Calculated properties

According to isotropic Eliashberg theory in r2SCAN, intermetallic WRhPd (Imm2) has a r2SCAN superconducting transition temperature from isotropic Eliashberg theory of 0.6 K.
According to isotropic Eliashberg theory in r2SCAN, Tm3S4 (Cmmm) has a r2SCAN superconducting transition temperature from isotropic Eliashberg theory of 0.0 K.
When YB2C2 (P4/mbm) is measured, the superconducting temperature is 1 K (by heat capacity, on a textured polycrystal). According to isotropic Eliashberg theory in r2SCAN, YB<sub>2</sub>C<sub>2</sub> (P4/mbm) has a r2SCAN superconducting transition temperature from isotropic Eliashberg theory of 2.6 K.
According to isotropic Eliashberg theory in r2SCAN, Ti<sub>4</sub>SiC<sub>3</sub> (P6<sub>3</sub>/mmc) has a r2SCAN superconducting transition temperature from isotropic Eliashberg theory of 1.9 K.
At the isotropic Eliashberg theory in r2SCAN level, Pd<sub>2</sub>PoTe (P-6m2) shows a r2SCAN superconducting transition temperature from isotropic Eliashberg theory of 2.2 K.
According to isotropic Eliashberg theory in r2SCAN, NdRhGe3 (I4mm) has a r2SCAN superconducting transition temperature from isotropic Eliashberg theory of 0.4 K.
According to isotropic Eliashberg theory in r2SCAN, CaLa<sub>2</sub>Si<sub>2</sub>S<sub>2</sub> (R-3m) has a r2SCAN superconducting transition temperature from isotropic Eliashberg theory of 1.1 K.
Experiment gives PdTe (P63/mmc) a superconducting temperature of 3.85 K (NiAs type, depends on preparation and exact stoichiometry). At the isotropic Eliashberg theory in r2SCAN level, kotulskite (palladium monotelluride) (P6<sub>3</sub>/mmc) shows a r2SCAN superconducting transition temperature from isotropic Eliashberg theory of 4.0 K.
According to isotropic Eliashberg theory in r2SCAN, HoMgRuH6 (F-43m) has a r2SCAN superconducting transition temperature from isotropic Eliashberg theory of 28.9 K.
At the isotropic Eliashberg theory in r2SCAN level, the lithium molybdenum nitride LiMo<sub>4</sub>N<sub>5</sub> (R3m) shows a r2SCAN superconducting transition temperature from isotropic Eliashberg theory of 27.6 K.
According to isotropic Eliashberg theory in r2SCAN, Zr3Nb2Os3 (P63/mcm) has a r2SCAN superconducting transition temperature from isotropic Eliashberg theory of 3.1 K.
According to isotropic Eliashberg theory in r2SCAN, Ti<sub>3</sub>P<sub>2</sub>Se (P6<sub>3</sub>/mmc) has a r2SCAN superconducting transition temperature from isotropic Eliashberg theory of 0.0 K.
At the isotropic Eliashberg theory in r2SCAN level, Nb<sub>2</sub>B<sub>2</sub>C (P-3m1) shows a r2SCAN superconducting transition temperature from isotropic Eliashberg theory of 6.4 K.
According to isotropic Eliashberg theory in r2SCAN, Cu3GeSe4 (I-42m) has a r2SCAN superconducting transition temperature from isotropic Eliashberg theory of 0.0 K.
At the isotropic Eliashberg theory in r2SCAN level, the calcium tantalum nitride CaTaN<sub>2</sub> (R-3m) shows a r2SCAN superconducting transition temperature from isotropic Eliashberg theory of 16.0 K.
At the isotropic Eliashberg theory in r2SCAN level, Pr4As3 (I-43d) shows a r2SCAN superconducting transition temperature from isotropic Eliashberg theory of 6.2 K.
At the isotropic Eliashberg theory in r2SCAN level, the niobium gallium arsenide Nb<sub>6</sub>GaAs (Pm-3) shows a r2SCAN superconducting transition temperature from isotropic Eliashberg theory of 23.5 K.
At the isotropic Eliashberg theory in r2SCAN level, the hafnium niobium indium antimonide HfNb<sub>11</sub>In<sub>2</sub>Sb<sub>2</sub> (Fmm2) shows a r2SCAN superconducting transition temperature from isotropic Eliashberg theory of 20.9 K.
According to isotropic Eliashberg theory in r2SCAN, intermetallic TaPdPt<sub>2</sub> (I4/mmm) has a r2SCAN superconducting transition temperature from isotropic Eliashberg theory of 0.0 K.
According to isotropic Eliashberg theory in r2SCAN, intermetallic Ra<sub>4</sub>Hg<sub>2</sub>SnBi (P4/mmm) has a r2SCAN superconducting transition temperature from isotropic Eliashberg theory of 0.2 K.
At the isotropic Eliashberg theory in r2SCAN level, the holmium osmium boride HoOsB<sub>2</sub> (Pnma) shows a r2SCAN superconducting transition temperature from isotropic Eliashberg theory of 3.8 K.
According to isotropic Eliashberg theory in r2SCAN, the lithium scandium titanium boride Li<sub>2</sub>ScTiB<sub>6</sub> (P3m1) has a r2SCAN superconducting transition temperature from isotropic Eliashberg theory of 0.3 K.
At the isotropic Eliashberg theory in r2SCAN level, the titanium molybdenum carbide Ti<sub>3</sub>Mo<sub>4</sub>C<sub>7</sub> (R-3m) shows a r2SCAN superconducting transition temperature from isotropic Eliashberg theory of 0.0 K.
Measurements on ScAl2 (C15 (Cu2Mg type), Fd-3m) find a superconducting temperature of 1.02 K. According to isotropic Eliashberg theory in r2SCAN, intermetallic ScAl<sub>2</sub> (P6<sub>3</sub>/mmc) has a r2SCAN superconducting transition temperature from isotropic Eliashberg theory of 0.0 K.